Computed values

| Formula | Space group | System | Theory | Volume [Å³ per atom] | measured |
|---|---|---|---|---|---|
| monoclinic GaB3N2P2 | Cm, No. 8 | - | rev-vdW-DF2 | 10 | - |
| D022 TiAl3 | I4/mmm | at 3 GPa | PET-OMAD-S (machine-learned potential) | 15 | - |
| orthorhombic W3MoS6Se2 | Imm2, No. 44 | - | PBE+D3(BJ) | 18 | - |
| Ba3ZrSn2O9 | P4/mmm | +2.4% biaxial strain in the (001) plane | DFT (PBE) | 15 | - |
| monoclinic Zn2SnGeN4 | Pc, No. 7 | -2% uniaxial strain along [100] | DFT (PBEsol) | 12 | - |
| zinc-blende GaN | F-43m, No. 216 | +0.5% uniaxial strain along [111] | Stillinger-Weber (force field) | 12 | unstrained GaN (P63mc): volume 11.52 Å³/atom (diffraction) |
| tetragonal Rb2HgF4 | I4/mmm, No. 139 | at 2 GPa | r2SCAN meta-GGA | 20 | - |
| Cd2SeS | P-4m2 | +0.75% biaxial strain in the (001) plane | Stillinger-Weber (force field) | 26 | - |
| tetragonal Na3PS4 | P-42_1c, No. 114 | - | PET-OMat-S (machine-learned potential) | 22 | volume 21.44 Å³/atom (300 K, diffraction) |
| monoclinic Sn2GeN4 | P2_1/m, No. 11 | - | DFT (PBE) | 16 | - |
| orthorhombic FeNiB2 | Amm2, No. 38 | - | MACE-MPA-0 (machine-learned potential) | 8 | - |
| trigonal PtAuNi2Si2 | P3m1, No. 156 | - | rSCAN | 14 | - |